Simulation summary

crystal; space group; case; theory; result; experiment
MgIn2Se4; -; sheet; HSE06@PBE; IP 5.8 eV; -
AlNiCu2; F-43m; at the lattice parameters of Cu2NiSn; PBE; "density of states N(E) averaged over approximately E_F ± 0.2 eV 0.468 states/eV per atom; avg. Fermi velocity v_F 7.440 10⁵ m/s; largest local magnetic moment (spin contribution) 0.000 μ_B"; -
Th; Im-3m; -; LDA; volume 30 A^3/atom; volume = 34.71 Å³/atom (diffraction)
ThCr2Si2-type Pd2BaAs2; -; ε_biax = +1.2% in the (001) plane; revPBE; density of states N(E) averaged over approximately E_F ± 0.2 eV 0.427 states/eV per atom; -